Simulation summary

Task: estimate the r2SCAN+D4 result for 1T-platinum disulfide.
Answer: theoretical least direct gap 1.10 eV

Task: estimate the hybrid DFT (HSE06) result for BiTaO₄ (bismuth tantalate) (C2/c, monoclinic).
Answer: theoretical least direct gap 4.16 eV, theoretical band gap with spin-orbit coupling 3.81 eV, density 9.03 g/cm³ and energy above competing phases 8 meV/atom
In the lab, BiTaO4 (P-1) shows a band gap of 2.77 eV (powder, UV-visible diffuse reflectance). In the lab, BiTaO4 (phase not stated) shows a band gap of 2.6 eV and a density of 9.149 g/cm³ (from XRD lattice parameters).

Q: What does hybrid DFT (HSE06) give for Ca₂Cs₂F₇K (I4/mmm, tetragonal)?
A: The theoretical least direct gap is 8.26 eV, the density is 3.59 g/cm³ and the energy above competing phases is 23 meV/atom.

Task: estimate the hybrid DFT (HSE06) result for Bi₃Cl₂NaO₄ (Amm2, orthorhombic).
Answer: theoretical least direct gap 3.76 eV and theoretical band gap with spin-orbit coupling 3.20 eV
In experiments on Bi3Cl2NaO4 (alloy, I4/mmm), the band gap is 3.04 eV (UV-vis diffuse reflectance).

Task: estimate the HSE06+D3 result for AlCl₆NS₂ (Imm2, orthorhombic).
Answer: theoretical least direct gap 2.79 eV, density 1.75 g/cm³ and energy above competing phases 116 meV/atom

Q: What does hybrid DFT (HSE06) give for AsAuMg (Cmcm, orthorhombic)?
A: The theoretical least direct gap is 1.55 eV and the density is 6.63 g/cm³.

Task: estimate the hybrid DFT (HSE06) result for K₂PtBr₄ (potassium tetrabromoplatinate(II)) (P4/mmm, tetragonal).
Answer: theoretical least direct gap 2.76 eV

Q: What does DFT (r2SCAN) give for BaNb₂O₆ (barium metaniobate) (P3̄, trigonal)?
A: The theoretical least direct gap is 4.45 eV.
In the lab, BaNb2O6 (C2221) shows a band gap of 3.77 eV (powder, diffuse reflectance).

Q: What does hybrid DFT (HSE06) give for Ga₂I₈Mg (C2/m, monoclinic)?
A: The theoretical least direct gap is 2.87 eV.

Task: estimate the r2SCAN+D4 result for ClORh (Pmmn, orthorhombic).
Answer: theoretical least direct gap 0.44 eV

Q: What does hybrid DFT (HSE06) give for As₂Mn₃ (Ibam, orthorhombic)?
A: The theoretical least direct gap is 1.61 eV.

Q: What does hybrid DFT (HSE06) give for Al₂ILiSe₃ (Cm, monoclinic)?
A: The theoretical least direct gap is 3.35 eV.